crystal, space group, case, theory, remark, result, experiment
CaSO4, "F-43m, no. 216", at a pressure of 1 GPa, PBEsol+D3, -, V/N 24.7 Å^3/atom, CaSO4 (Cmcm) at ambient pressure: volume 12.71 Å³/atom (diffraction)
Ce2InO2, "I4/mmm, no. 139", -, SevenNet-0 (machine-learned potential), -, C44 37.44 GPa; ν (Hill average) 0.285; polycrystalline longitudinal elastic wave velocity v_l 4.250 km/s; v_t (polycrystal) 2.332 km/s; elastic Debye temperature θ_D 280.0 K, -
CdZn2Al2O6, "R3m, no. 160", -, MACE-MPA-0+D3(BJ) (machine-learned potential), without LO-TO splitting, highest phonon wavenumber at q = 0 (without LO–TO splitting) 673 1/cm, -
C15 YIr2, -, "biaxial ε_∥ = -0.5%, (001) plane", MACE-MPA-0 (machine-learned potential), -, V/N 18.1 Å^3/atom, unstrained YIr2 (Fd-3m): volume 17.58 Å³/atom (diffraction)
CoPd3Ni2Si3, "I-4m2, no. 119", -, DFT-PBEsol, -, V/N 14.0 Å^3/atom, -
Ge15Si, "P3m1, no. 156", "biaxial ε_∥ = +2.4%, (0001) plane", DFT-PBE, -, cell length a 4.156 Å; unit cell dimension c 26.39 Å; D_calc 4.700 g/cm^3; avg. NN distance r_NN 2.501 Å; shortest Si nearest-neighbour distance 2.462 Å; maximum first-shell Si–neighbour separation r_max 2.513 Å, -
NaLiS2, "P63/mmc, no. 194", -, DFT-PBE, -, cell length a 4.181 Å; unit cell dimension c 10.51 Å; D_calc 1.963 g/cm^3; avg. NN distance r_NN 2.451 Å; shortest Li nearest-neighbour distance 2.641 Å; maximum first-shell Li–neighbour separation r_max 2.641 Å, -
luzonite-type In3GaAs4, "P-43m, no. 215", -, CHGNet 0.3.0 (machine-learned potential), -, V/N 28.0 Å^3/atom, -
Na2BaNCl, "P4/mmm, no. 123", -, PET-OMat-S (machine-learned potential), without LO-TO splitting, highest phonon wavenumber at q = 0 (without LO–TO splitting) 360 1/cm, -
YMn6Sn6, P6/mmm, -, DFT-PBEsol, -, largest single-site spin moment (m_max) 2.224 Bohr magnetons, "ordered moment 2.25 μB (for Mn, 2 K, neutron diffraction)"
BN, -, freestanding sheet, DFT-PBEsol, -, VBM depth below vacuum 5.89 eV, -
Ag2MnInF7, Imma, -, PBE+U, -, V/N 15.7 Å^3/atom, -
Be12Pt, I4/mmm, -, DFT (LDA), -, V/N 7.9 Å^3/atom, -
SnVSe4, "Pc, no. 7", -, MACE-MPA-0 (machine-learned potential), -, arithmetic mean of the Voigt and Reuss shear moduli 10.80 GPa; aggregate Young's modulus Y (VRH) 28.97 GPa; ν (Hill average) 0.341; polycrystalline longitudinal elastic wave velocity v_l 2.805 km/s; v_t (polycrystal) 1.377 km/s; elastic Debye temperature θ_D 160.5 K, -
SiSn, "Pmma, no. 51", "biaxial ε_∥ = -0.75%, (001) plane", DFT-PBE, -, V/N 27.5 Å^3/atom, -
ZnTlGaO4, R3m, at 3 GPa, SCAN, -, electron effective mass 0.17 mₑ, -
HgS, "P63mc, no. 186", -1% axial strain in the [11-20] direction, Stillinger-Weber (force field), -, E(ε) − E(0) 0.536 meV atom⁻¹; longitudinal stress in uniaxial tension (+) or compression (−) -0.683 GPa, -
ZrWMo2N4, "P2/m, no. 10", -, DFT-PBEsol, -, V/N 10.3 Å^3/atom, -
NaBeSb, "P63/mmc, no. 194", "biaxial ε_∥ = -0.8%, (0001) plane", DFT (r2SCAN), -, V/N 22.8 Å^3/atom, unstrained NaBeSb (P63/mmc): volume 23.10 Å³/atom (diffraction)
Ba2ZrSnO6, "Fm-3m, no. 225", -1.5% axial strain in the [111] direction, RPBE, -, electron effective mass 0.45 mₑ, -
Cs2PtBr3F3, "Fmm2, no. 42", -, DFT (r2SCAN), doubtful, electron effective mass 0.81 mₑ, -
C, -, "freestanding sheet, ε_yy = +2.25%, other strain components zero, y in-plane and ⊥ shortest lattice vector", PET-MAD-S 1.6 (machine-learned potential), -, E(ε) − E(0) 11.83 meV atom⁻¹; uniaxial stress (tension positive) 6.383 N/m, -
Ti4NbN5, "C2/m, no. 12", "(100)-plane biaxial strain: +2.25%, cell clamped out of plane", DFT-PBE, -, "average DOS within approximately ±0.2 eV of the Fermi level 0.465 states/eV per atom; E(ε) − E(0) 18.44 meV atom⁻¹; average in-plane normal stress (+ tensile, − compressive) 13.62 GPa", -
La2Ag4PbGa, "R-3m, no. 166", +3.6% shear deformation between [1-100] and [0001], DFT (LDA), -, avg. NN distance r_NN 2.906 Å; shortest Pb nearest-neighbour distance 3.113 Å; maximum first-shell Pb–neighbour separation r_max 3.485 Å, -